Calculated properties

Task: estimate the DFT-PBEsol result for orthorhombic F4 K2 O1 Te1 in Cmcm (at 10 GPa).
Answer: theoretical energy band gap 4.28 eV

Task: estimate the DFT-PBE result for PbSnSSe in R3m.
Answer: polycrystalline shear modulus in the Voigt-Reuss-Hill approximation 23.77 GPa, VRH Young's modulus 59.87 GPa, elastic tensor component C11 81.07 GPa, elastic tensor component C12 24.65 GPa, elastic tensor component C13 28.43 GPa and elastic tensor component C33 53.60 GPa

Task: estimate the PET-OMat-S (machine-learned potential) result for Ni3Cu in Pmmm.
Answer: E_f 0.03 eV per atom

Task: estimate the LDA (VWN) result for trigonal Li1 Na1 Nb1 Se2 in P3m1.
Answer: density of states within about 0.2 eV of the Fermi energy 0.404 states/eV per atom

Q: What does DFT-PBEsol give for orthorhombic Mo1 Nb1 O5 in Amm2 (+2.4% biaxial strain in the (001) plane, other dimensions held)?
A: The density of states within about 0.2 eV of the Fermi energy is 0.291 states/eV per atom, the DOS spin polarization near E_F is 32.62 %, the highest spin magnetic moment among all atomic sites is 0.313 μ_B and the ⟨σ_∥⟩ (tension positive) is 12.06 GPa.

Q: What does PBE+D4 give for orthorhombic B1 Ga2 P3 in Imm2 (at 20 GPa)?
A: The electron effective mass m* is 0.31 mₑ.

Q: What does DFT-PBEsol give for tetragonal O6 Pb1 Ru2 Sr1 in I4̄2m (-1% biaxial strain in the (110) plane)?
A: The density of states within about 0.2 eV of the Fermi energy is 0.600 states/eV per atom, the DOS spin polarization near E_F is -23.20 %, the highest spin magnetic moment among all atomic sites is 0.738 μ_B, the E(ε) − E(0) is 2.676 meV per atom and the ⟨σ_∥⟩ (tension positive) is -3.241 GPa.

Task: estimate the DFT-PBE result for InAl2N3 in P3m1.
Answer: theoretical energy band gap 1.19 eV

Task: estimate the HSE06@PBE result for monoclinic Ge1 Se4 Sn3 in Pm (+1% biaxial strain in the (001) plane, other dimensions held).
Answer: theoretical minimum direct band gap 1.456 eV

Task: estimate the PBE+U result for Na2TiMn3O8 in Cc.
Answer: V/N 11.6 A^3/atom

Q: What does LAK give for orthorhombic gold dioxide (AuO₂) in Fmmm (-3% biaxial strain in the (001) plane)?
A: The density of states within about 0.2 eV of the Fermi energy is 0.761 states/eV per atom and the Fermi-surface average of v_F is 2.485 10⁵ m/s.

Q: What does DFT-PBE give for tetragonal Cu1 In2 P1 S2 in I4̄m2?
A: The E_f is -0.39 eV per atom.

Q: What does PET-OMat-S (machine-learned potential) give for orthorhombic Fe2 Ni5 Pt1 in Pmmm (-2% biaxial strain in the (001) plane)?
A: The V/N is 11.5 A^3/atom.

Experimentally, unstrained Ti2N (I41/amd) has a volume of 12.58 Å³/atom (diffraction).
Q: What does GFN1-xTB (tight binding) give for delta′-dititanium nitride (+0.75% biaxial strain in the (001) plane)?
A: The V/N is 12.3 A^3/atom.

Task: estimate the DFT-r2SCAN result for monoclinic Hf1 Mo1 O5 in Cm (Cm order with 71% unlike pairs).
Answer: V/N 14.3 A^3/atom

Task: estimate the DFT-PBE result for TaNbC2 in P4/mmm.
Answer: V/N 11.2 A^3/atom